{"formula": "rhombohedral TiGa2SrO6", "sg": "R32", "xc": "GGA-PBEsol", "remark": "doubtful", "reciprocal of the direction-averaged inverse hole effective mass [m₀]": 1.910}
{"formula": "orthorhombic NbTaP2", "sg": "Imm2", "case": "+3% biaxial strain in the (001) plane", "xc": "rev-vdW-DF2", "remark": "without LO-TO splitting", "top zone-centre optical mode [cm-1]": 387}
{"formula": "BaPd2PSb", "sg": "P4mm", "xc": "GGA-PBEsol", "G_Hill [GPa]": 30.62, "Hill-averaged Young's modulus [GPa]": 78.90, "elastic stiffness c11 [GPa]": 140.1, "elastic stiffness c12 [GPa]": 35.63, "elastic stiffness c13 [GPa]": 40.59, "elastic stiffness c33 [GPa]": 71.27}
{"formula": "hexagonal BiGaCu6", "sg": "P-6m2", "xc": "LAK", "N(E) within ~0.2 eV of E_F [states/eV per atom]": 0.288}
{"formula": "WTe2", "case": "two-dimensional crystal, -0.5% biaxial strain in its plane", "xc": "GGA-PBEsol", "energy relative to the unstrained structure [meV/atom]": 0.752, "average in-plane stress (tensile positive) [N/m]": -0.583}
{"formula": "ZrSe2", "case": "two-dimensional crystal", "xc": "optB88-vdW", "calculated electronic band gap [eV]": 0.5}
{"formula": "tetragonal ZnMg4O5", "sg": "I4/mmm", "xc": "LDA", "volume [Å^3/atom]": 9}
{"formula": "cubic PtGe", "sg": "F-43m", "xc": "GGA-PBE", "volume [Å^3/atom]": 22, "measured": "PtGe (Pnma): volume = 16.14 Å³/atom (diffraction)"}
{"formula": "monoclinic Bi3In2Ag2Au3", "sg": "C2/m", "xc": "GGA-PBE", "N(E) within ~0.2 eV of E_F [states/eV per atom]": 0.427}
{"formula": "Hf2TaGeO8", "sg": "Pmm2", "xc": "MACE-MPA-0 (machine-learned potential)", "volume [Å^3/atom]": 11}
{"formula": "hexagonal Al3Ti2C4", "sg": "P6_3/mmc", "case": "-0.5% biaxial strain in the (11-20) plane", "xc": "GGA-PBE", "N(E) within ~0.4 eV of E_F [states/eV per atom]": 0.164, "energy relative to the unstrained structure [meV/atom]": 0.692, "average in-plane stress (σ_xx + σ_yy)/2 (tensile > 0) [GPa]": -1.971}
{"formula": "C16 FeZr2", "case": "+1.12% shear strain between [001] and [110]", "xc": "r²SCAN", "average nearest-neighbor distance [Å]": 2.688, "smallest first-neighbour distance of iron [Å]": 2.684, "maximum distance from Fe to its first-shell neighbors [Å]": 2.875}